Simulation summary

monoclinic GeP (space group C2/m, #12)
functional: r²SCAN
theoretical band gap: 1.08 eV
expt.: band gap = 0.9 eV

CaO3Sn (space group Pnma, #62)
functional: HSE
volume: 12.3 Å³ per atom
expt.: volume = 12.42 Å³/atom (diffraction)

antifluorite Mg2Pb
functional: r²SCAN
elastic constant C33: 81.1 GPa
elastic constant C44: 36.9 GPa
elastic constant C66: 36.9 GPa
expt.: C44 = 30.9 GPa

orthorhombic C3Fe7 (space group Pnma, #62)
functional: LDA
isotropic shear modulus: 110 GPa
isotropic Young's modulus: 292 GPa
isotropic Poisson's ratio: 0.332
elastic constant C11: 389 GPa
elastic constant C12: 198 GPa
elastic constant C13: 222 GPa